{"compound": "rock-salt CsBr", "space_group": "Fm-3m", "method": "GW (G₀W₀@PBE)", "calculated smallest direct gap [eV]": 6.980, "expt.": "CsBr (CsCl type, Pm-3m): band gap = 7.3 eV (mostly low-temperature values)"}
{"compound": "In4GaAlAs6", "space_group": "P3m1", "method": "PBE0", "calculated smallest direct gap [eV]": 1.188}
{"compound": "cubic barium stannate", "space_group": "Pm3̄m, cubic", "system": "constrained to the PbSnO₃ lattice", "method": "PBEsol", "calculated smallest direct gap [eV]": 1.159, "expt.": "unstrained BaSnO3 (cubic perovskite, Pm-3m): smallest direct gap = 3.57 eV (single crystal, 300 K, STEM-EELS)"}
{"compound": "lithium aluminum carbide LiAlC", "space_group": "P6₃/mmc, hexagonal", "method": "PBEsol", "calculated smallest direct gap [eV]": 1.815}
{"compound": "beryllium zinc oxide Be₃ZnO₄", "space_group": "Amm2, orthorhombic", "system": "uniaxial strain ∥ [010]: +0.75%", "method": "PBE", "calculated smallest direct gap [eV]": 3.518}
{"compound": "magnesium zinc oxide MgZnO₂", "space_group": "P4/mmm, tetragonal", "system": "(001) biaxial strain, ε = +3%", "method": "GW (G₀W₀@PBE)", "calculated smallest direct gap [eV]": 4.070, "expt.": "MgZnO2 (alloy, P63mc): band gap = 4.5 eV (film)"}
{"compound": "SnSi5C6", "space_group": "C2", "system": "+0.8% biaxial strain in the (100) plane", "method": "HSE06@PBE", "calculated smallest direct gap [eV]": 2.348}
{"compound": "scandium indium aluminum nitride Sc₃InAlN₅", "space_group": "Cm, monoclinic", "system": "+3.6% biaxial (100) strain at constant perpendicular cell length", "method": "r2SCAN", "calculated smallest direct gap [eV]": 1.722}